First-principles data

monoclinic ordered MgS0.25Se0.25Te0.5 (Cm, #8) by r²SCAN -> mean atomic volume 28.8 Å³/atom
Ba3Ga3Ge2SbO14 (P321) by r²SCAN -> mean atomic volume 14.6 Å³/atom
monoclinic Ba2CaWO6 (C2/m, #12) by r²SCAN -> mean atomic volume 14.8 Å³/atom [experimental value: Ba2CaWO6 (I4/m): volume 14.76 Å³/atom (diffraction)]
trigonal HfTi2Pt9 (P-3m1, #164) by r²SCAN -> mean atomic volume 15.4 Å³/atom